Simulation summary

formula & space group & case & functional & remark & result & measured \\
\hline
copper(II) metasilicate (CuSiO3) & Pmma, #51 & - & MVS & not the ground state & calculated widest band gap in the vicinity of the Fermi level 2.109 eV; calculated E_LUMO − E_HOMO 1.105 eV & CuSiO3 (dehydrated dioptase, R-3): band gap 3.52 eV (powder, 300 K, UV-VIS reflectance) \\
GeSi7 & I-42m, #121 & - & PBEsol & - & calculated widest band gap in the vicinity of the Fermi level 0.374 eV; calculated E_LUMO − E_HOMO 0.374 eV & - \\
Ag3P11 & Cm, #8 & - & HSE06 & - & calculated widest band gap in the vicinity of the Fermi level 1.492 eV; calculated E_LUMO − E_HOMO 1.492 eV & - \\
α-SnS & Pnma & Re substituting for Sn, 1 in 16 & PBEsol & doubtful & calculated widest band gap in the vicinity of the Fermi level 0.324 eV & undoped SnS (orthorhombic, Pnma): band gap 1.08 eV \\
K2Cr3O10 & P21/c & - & HSE12 & - & calculated widest band gap in the vicinity of the Fermi level 3.872 eV; calculated E_LUMO − E_HOMO 3.872 eV & - \\
Rb2PdI2Br4 & I4/mmm, #139 & I(Br)^{0} center, periodic cell with 36 atoms & B1WC & - & calculated widest band gap in the vicinity of the Fermi level 1.257 eV; calculated E_LUMO − E_HOMO 1.257 eV & - \\
strontium lutetium oxide (SrLu2O4) & Cmcm, #63 & Kr(i)^{0} center, periodic cell with 28 atoms & r²SCAN & - & calculated widest band gap in the vicinity of the Fermi level 2.670 eV; calculated E_LUMO − E_HOMO 2.670 eV & - \\
RbK2BiI6 & R3, #146 & Cs(K) center (site 1 of 2), 1 of 8 replaced & GW (G₀W₀@r2SCAN) & - & calculated widest band gap in the vicinity of the Fermi level 4.938 eV; calculated E_LUMO − E_HOMO 4.938 eV & - \\
In3GaAl2N6 & R3 & - & HSE06 & - & calculated widest band gap in the vicinity of the Fermi level 1.967 eV; calculated E_LUMO − E_HOMO 1.967 eV & - \\
Mg2Cd2STe3 & Pm, #6 & As(S) center, 1 of 4 replaced & mTASK & - & calculated widest band gap in the vicinity of the Fermi level 2.897 eV; calculated E_LUMO − E_HOMO 0.000 eV & - \\
TlBi2Cl7 & P-1, #2 & - & MS-PBEl & - & calculated widest band gap in the vicinity of the Fermi level 3.654 eV; calculated E_LUMO − E_HOMO 3.654 eV & - \\
Rb4KF5 & Immm, #71 & K(i)^{0} center, periodic cell with 30 atoms & LDA & - & calculated widest band gap in the vicinity of the Fermi level 5.310 eV; calculated E_LUMO − E_HOMO 0.000 eV & - \\